{"compound": "C6H7N3O3", "space_group": "P21/c", "system": "(001) biaxial strain, ε = +1.6%", "method": "RS-DDH", "computed minimum direct band gap [eV]": 5.854}
{"compound": "Ta2O5 (tantala)", "space_group": "C2/m", "system": "(010) biaxial strain, ε = -2.25%", "method": "HSE06", "computed minimum direct band gap [eV]": 4.864, "hole effective mass (harmonic mean over directions) [m₀]": 1.233, "measured": "unstrained Ta2O5 (Amm2): band gap 4.0 eV (powder, diffuse reflectance)"}
{"compound": "C2H6N10O2", "space_group": "P-1", "system": "biaxially strained by +2% in the (001) plane, cell otherwise fixed", "method": "HSE06+D3", "computed minimum direct band gap [eV]": 4.723, "ΔE vs. the undeformed cell [meV per atom]": 0.738, "average in-plane stress (tensile positive) [GPa]": 1.164}
{"compound": "Ge3AsO4F3", "space_group": "R3", "method": "rev-vdW-DF2", "computed minimum direct band gap [eV]": 3.744}
{"compound": "2H-silver aluminum oxide", "system": "+4.5% [0001]/[11-20] shear strain", "method": "GLLB-SC", "computed minimum direct band gap [eV]": 3.692}
{"compound": "CaBiSe2Br", "space_group": "C2/m", "method": "HSE06", "computed minimum direct band gap [eV]": 2.563}
{"compound": "W4TeS7", "space_group": "R3m", "method": "HSE06", "computed minimum direct band gap [eV]": 2.123}
{"compound": "Ag2ScAlSTe3", "space_group": "P1", "system": "lattice fixed to that of Ag2AlGaSTe3", "method": "HSE06", "computed minimum direct band gap [eV]": 2.427, "hole effective mass (harmonic mean over directions) [m₀]": 0.817}